First-principles data

Within r2SCAN, inverse Heusler GaCoFe2 is found to have a net moment of 1.60 μB per atom. Experiment gives GaCoFe2 (L2_1, Fm-3m) a saturation moment per atom of 1.27 μB. Within r2SCAN+U, La2CoMnO6 (P21/c) is found to have a net moment of 0.60 μB per atom. In the lab, it shows a saturation moment per atom of 0.568 μB (powder, 5 K, vibrating-sample magnetometry at 5 T). Al2Ag2Se3S (C2) was studied in r2SCAN, where its net moment equals 0.00 μB per atom. Within HSE06, GaN3 (I4/mcm) is found to have a net moment of 0.00 μB per atom. Pb2AgLi3Te4 (P-3m1) was studied in r2SCAN+rVV10, where its net moment equals 0.00 μB per atom. Within PBEsol, RhTi3Hf2Sb3 (P6_3/mcm) is found to have a net moment of 0.00 μB per atom. Within r2SCAN, Cs4Pb3Sn (P-43n) is found to have a net moment of 0.00 μB per atom. Within r2SCAN, TiZrN (Pmmn) is found to have a net moment of 0.00 μB per atom.